Computed values

Within HSE03, Ag<sub>2</sub>PbO<sub>2</sub> [C2/c] is found to have a calculated smallest direct gap of 2.296 eV. Within HSE06@PBE, ordered PbS<sub>0.5</sub>Se<sub>0.5</sub> [Amm2] is found to have a calculated smallest direct gap of 1.330 eV. Measurements on PbS0.5Se0.5 (alloy, Fm-3m) find a band gap of 0.33 eV (300 K). Within HSE06@PBE, Mg2ZnO3 [P-3m1] (-1.6% uniaxial strain along [0001]) is found to have a calculated smallest direct gap of 5.237 eV. Within PBE0@PBE, ordered Mg<sub>0.5</sub>Zn<sub>0.5</sub>O [Cm] is found to have a calculated smallest direct gap of 4.438 eV. When Mg0.5Zn0.5O (alloy, P63mc) is measured, the band gap is 4.5 eV (film). rock-salt KF was studied in HSE06@PBE, where its calculated smallest direct gap equals 8.446 eV. In the lab, it shows a band gap of 10.8 eV. TiPBr [P3m1] (under biaxial strain of -1% in the (0001) plane) was studied in LDA (VWN), where its calculated smallest direct gap equals 1.107 eV. Within HSE06@PBE, CdHgZn<sub>2</sub>S<sub>4</sub> [P3m1] (under biaxial strain of +3% in the (0001) plane, other dimensions fixed) is found to have a calculated smallest direct gap of 1.568 eV. Sc<sub>2</sub>InAlN<sub>4</sub> [P4/mmm] was studied in r2SCAN+SOC, where its calculated smallest direct gap equals 1.268 eV. Within GGA-PBEsol, Sc<sub>2</sub>In<sub>3</sub>GaN<sub>6</sub> [Cm] (under biaxial strain of -2.4% in the (001) plane) is found to have a calculated smallest direct gap of 1.533 eV. Within GGA-PBE, WMoTe4 [P-6m2] is found to have a calculated smallest direct gap of 0.912 eV. Within HSEsol, ordered Sn<sub>0.5</sub>Ge<sub>2.5</sub>N<sub>4</sub> [Pm] (under biaxial strain of -1.2% in the (001) plane) is found to have a calculated smallest direct gap of 3.089 eV. ZnSiN<sub>2</sub> [P3m1] was studied in WC, where its calculated smallest direct gap equals 0.691 eV. ordered Sc<sub>0.8</sub>Al<sub>0.2</sub>N [C2/m] was studied in optB88-vdW, where its calculated smallest direct gap equals 1.374 eV. Na2CO3 [C2/m] (+3% uniaxial strain along [001]) was studied in mBJ, where its calculated smallest direct gap equals 7.584 eV. Within r2SCANh, LT-TiPtGe (ε_[001] = +2.4%, uniaxial) is found to have a calculated smallest direct gap of 2.431 eV. Nb<sub>2</sub>O<sub>5</sub> [Pmmn] was studied in GGA-PBE, where its calculated smallest direct gap equals 2.888 eV. When Nb2O5 (orthorhombic T-phase, Pbam) is measured, the band gap is 3.42 eV (powder, UV-vis spectroscopy). Within HSE06@PBE, CaF<sub>2</sub> [Pmc2<sub>1</sub>] is found to have a calculated smallest direct gap of 8.976 eV. As measured, CaF2 (fluorite, Fm-3m) has a smallest direct gap of 11.7 eV (single crystal, Γ15-Γ1 interband transition, above exciton peak, reflection spectra). Within HSE06@PBE, Li<sub>2</sub>CaSiO<sub>4</sub> [P3<sub>1</sub>21] is found to have a calculated smallest direct gap of 6.896 eV. Within GGA-PBEsol, Au6CdZrSe6 [R3] (+1.5% biaxial strain in the (0001) plane, other dimensions held) is found to have a calculated smallest direct gap of 0.751 eV. rutile SnO<sub>2</sub> was studied in HSE06@PBE, where its calculated smallest direct gap equals 2.678 eV. As measured, it has a band gap of 3.6 eV (rutile, direct, low temperature). MgZn7S8 [Pm] was studied in HSE06@PBE, where its calculated smallest direct gap equals 3.524 eV. Within HSE06@PBE, ordered Si<sub>0.75</sub>Sn<sub>0.25</sub> [P-4m2] (under biaxial strain of -0.8% in the (001) plane) is found to have a calculated smallest direct gap of 1.053 eV. Within HSE06@PBE, I2O5 [P21/c] is found to have a calculated smallest direct gap of 4.101 eV. ordered WS<sub>1.5</sub>Se<sub>0.5</sub> [P3m1] was studied in optB88-vdW, where its calculated smallest direct gap equals 1.275 eV.